First-principles data

When Al2OSr6 (space group #225) is calculated with r2SCAN meta-GGA, the V/N is 33.1 Å³ per atom.

When CsRbBrI (space group P4/mmm) (-3% uniaxial strain along [100]) is calculated with r2SCAN+D4, the V/N is 50.0 Å³ per atom.

We ran SevenNet-0 (machine-learned potential) on Ni2AgCu2Al5 (space group C2/m) (-1.2% biaxial strain in the (010) plane) and found that its V/N is 14.2 Å³ per atom.

We ran r2SCAN meta-GGA on SnHg3S4 (space group P-43m) (+1% biaxial strain in the (001) plane) and found that its V/N is 27.9 Å³ per atom.

When In3AlP2Sb2 (space group Cmm2) is calculated with DFT (PBEsol), the V/N is 28.3 Å³ per atom.

When WCo (space group Pm-3m) is calculated with SevenNet-0 (machine-learned potential) (remark: not the ground state), the V/N is 13.7 Å³ per atom.

When Cu5S (space group #12) is calculated with r2SCAN meta-GGA, the V/N is 12.3 Å³ per atom.

We ran HSE06 hybrid DFT on silver antimony sulfide (AgSbS2) (space group #62) (under 3 GPa pressure) and found that its V/N is 22.2 Å³ per atom. As measured, AgSbS2 (C2/c) at ambient pressure has a volume of 23.17 Å³/atom (diffraction).

We ran DFT-LDA on C2H6Cd (space group P21/c) and found that its V/N is 9.1 Å³ per atom. In experiments on it, the volume is 11.16 Å³/atom (150 K, diffraction).

We ran PET-OMat-S (machine-learned potential) on VCo3B2 (space group P6/mmm) and found that its V/N is 9.6 Å³ per atom.

We ran vdW-DF on CaF6Li2Mg (space group #146) and found that its V/N is 12.2 Å³ per atom.

We ran SevenNet-l3i5 (machine-learned potential) on AuHgNi10 (space group #12) and found that its V/N is 12.2 Å³ per atom.

When C12H4F4Cl2Se2 (space group #2) (uniaxial strain ∥ [010]: -1%) is calculated with HSE06+D3, the V/N is 14.0 Å³ per atom.

We ran r2SCAN+D3(BJ) on C16H6N4O4 (space group #4) (under 4.5 GPa pressure) and found that its V/N is 8.9 Å³ per atom. Measurements on C16H6N4O4 (P21) at ambient pressure find a volume of 10.83 Å³/atom (100 K, diffraction).

We ran HSE06+D3(BJ) on C8H8Fe2N8O4S2 (space group #2) (under 0.5 GPa pressure) (remark: doubtful: the cell isn't fully relaxed) and found that its V/N is 11.8 Å³ per atom. In experiments on C8H8Fe2N8O4S2 (P-1) at ambient pressure, the volume is 12.20 Å³/atom (183 K, diffraction).

We ran r2SCAN meta-GGA on CrN5Nb3Zr (space group #44) and found that its V/N is 10.7 Å³ per atom.

We ran HSE06 hybrid DFT on Co3V (space group #194) (biaxial ε∥ = -2%, (10-10) plane) and found that its V/N is 10.1 Å³ per atom. Experiment gives unstrained Co3V (P6/mmm) a volume of 11.21 Å³/atom (diffraction).

When CoSiTa (space group #166) is calculated with HSE06 hybrid DFT, the V/N is 15.0 Å³ per atom.

When CuSb3Sr2Zn2 (space group #194) (under 1 GPa pressure) is calculated with r2SCAN meta-GGA, the V/N is 26.3 Å³ per atom.

We ran LDA+U on K5CoSeO2 (space group P4/mmm) and found that its V/N is 25.2 Å³ per atom.

When AgBaGa2Mg (space group #22) is calculated with DFT (PBEsol), the V/N is 23.6 Å³ per atom.

When CoNi2 (space group P-3m1) is calculated with EAM (force field), the V/N is 11.0 Å³ per atom.

When Cs2I6Ta (space group #164) is calculated with DFT (PBEsol), the V/N is 40.6 Å³ per atom.

We ran DFT (PBEsol) on CuLa2MnSi4 (space group #38) and found that its V/N is 18.3 Å³ per atom.

We ran r2SCAN+rVV10 on Au2Ba2HfS5 (space group #12) (remark: doubtful: this method may have relaxed the cell to another structure than the given one) and found that its V/N is 23.3 Å³ per atom.

We ran MACE-MPA-0 (machine-learned potential) on Cl6CsTaTl (space group #156) (biaxial ε∥ = +3%, (0001) plane) (remark: doubtful: it relaxed to a cell whose proportions differ from the given one's by over 8%) and found that its V/N is 34.8 Å³ per atom.

We ran PET-MAD-S 1.6 (machine-learned potential) on CuPd6 (space group #148) and found that its V/N is 14.5 Å³ per atom.

We ran r2SCAN+rVV10 on sodium hexafluoroiridate(IV) (Na2IrF6) (space group #162) (under 15 GPa pressure) (remark: doubtful: the run may have ended in a false, metastable or unconverged electronic or spin state) and found that its V/N is 10.7 Å³ per atom.

When trigonal BaSi2 (space group P-3m1) (-1.6% uniaxial strain along [11-20]) is calculated with SevenNet-l3i5 (machine-learned potential), the V/N is 25.8 Å³ per atom. As measured, unstrained BaSi2 (P-3m1) has a volume of 25.20 Å³/atom (diffraction).

We ran SevenNet-l3i5 (machine-learned potential) on Hf2Ir2CoNiAl2 (space group P-4m2) (-2% uniaxial strain along [100]) and found that its V/N is 15.0 Å³ per atom.

When ClIP2Zn4 (space group #166) is calculated with PET-MAD-S 1.6 (machine-learned potential), the V/N is 19.5 Å³ per atom.

We ran DFT (PBEsol) on filled β-cristobalite-type CsN2Ta (space group #227) and found that its V/N is 21.8 Å³ per atom.